Calculated properties

Hf3Zr2N5 (R-3m) was studied in DFT (PBEsol), where its enthalpy of formation equals -1.98 eV atom⁻¹.

Within MACE-MPA-0+D3(BJ) (machine-learned potential), LiBiZr$_2$S$_6$ (Pmm2, no. 25) is found to have a softest optical mode frequency at q = 0 (negative if unstable) of -33.37 cm-1.

Within DFT (PBEsol), TaNb$_2$Co$_3$ (P4/mmm, no. 123) (ferromagnetic) is found to have a V/N of 14.1 Å^3/atom.

LiZn (P4/mmm, no. 123) was studied in DFT (PBE), where its electronic DOS in a window of about ±0.2 eV centered on the Fermi energy equals 0.323 states/eV per atom and its average electron speed at the Fermi level equals 10.59 10⁵ m/s.

Within DFT (PBEsol), a nanosheet of TaNbSe$_2$S$_2$I$_4$ (uniaxial strain of +1.5% in the sheet plane, transverse to the shortest primitive vector) (remark: doubtful) is found to have a hole effective mass (harmonic mean over directions) of 1.486 m_e.

Within PET-OMat-S (machine-learned potential), CrNb$_2$CN$_2$ (Immm, no. 71) (biaxially strained by +2.4% in the (001) plane) is found to have a ΔE vs. the undeformed cell of 16.79 meV atom⁻¹ and a direction-averaged in-plane stress σ$_{ip}$ (positive for tension) of 10.33 GPa.

LuBa$_2$Cu$_3$O$_6$ (P4/mmm, no. 123) (uniaxially strained by +1.6% along [001]) was studied in PET-OMat-S (machine-learned potential), where its V/N equals 15.2 Å^3/atom. In the lab, unstrained LuBa2Cu3O6 (P4/mmm) shows a volume of 14.55 Å³/atom (diffraction).

Within PET-OMAD-S (machine-learned potential), AuSn$_8$Sb (C222, no. 21) (biaxially strained by +0.75% in the (001) plane) is found to have a V/N of 26.7 Å^3/atom.

La$_2$CoO$_4$ (I4/mmm, no. 139) (fixed Nd$_2$CoO$_4$ cell) was studied in DFT (PBE), where its net spin moment equals 0.22 μB per atom.

TiSi$_3$O$_8$ (P3, no. 143) was studied in DFT (PBE) (remark: doubtful), where its hole effective mass (harmonic mean over directions) equals 1.981 m_e.

MoPt2-type VPt$_2$ (Immm, no. 71) was studied in MACE-MPA-0 (machine-learned potential) (remark: without LO-TO splitting), where its highest optical phonon frequency at Γ equals 216 cm-1.

Bi$_6$Te$_5$Se (P3m1, no. 156) (uniaxially strained by +2% along [1$\bar{1}$00]) was studied in HSE06@PBE (remark: doubtful: the gap is so narrow that the bands may be crossed or inverted), where its calculated smallest valence-to-conduction band gap at the same k-point equals 0.154 eV.

B4AlNAs4 (R3m) (on the lattice of B4AlNP4) was studied in DFT (PBEsol) (remark: doubtful), where its low-frequency dielectric constant equals 10.2.

CsMn$_2$P$_2$ (I4/mmm, no. 139) was studied in DFT (PBEsol), where its electronic DOS in a window of about ±0.2 eV centered on the Fermi energy equals 0.659 states/eV per atom, its DOS spin polarization near E$_F$ equals -65.41 % and its maximum local spin moment equals 1.695 μ_B. Experimentally, CsMn2P2 (I4/mmm) has an ordered moment of 2.94 μB (for Mn, at 3.5 K, by neutron diffraction, on a powder).

ordered W$_{0.75}$Mo$_{0.25}$O$_3$ (Pmm2, no. 25) (biaxially strained by -0.8% in the (001) plane) was studied in DFT (PBE), where its V/N equals 14.3 Å^3/atom.

TiFe$_3$O$_6$ (R3, no. 146) (biaxially strained by +2% in the (0001) plane) was studied in DFT (PBE), where its net spin moment equals 0.40 μB per atom.